{"formula": "Hf₁₅TiO₃₂", "sg": "R3m", "xc": "r2SCAN", "mean atomic volume [A^3/atom]": 10.9}
{"formula": "NaHf₆O₂(CN₂)₃F₁₅", "sg": "P6̄m2", "xc": "r2SCAN", "mean atomic volume [A^3/atom]": 16.1}
{"formula": "BiTe₂", "sg": "C2/m", "xc": "r2SCAN+rVV10", "mean atomic volume [A^3/atom]": 33.2}
{"formula": "M'-YTaO4", "sg": "P2/c", "xc": "PBE0", "mean atomic volume [A^3/atom]": 12.3, "measured": "volume 12.25 Å³/atom (diffraction)"}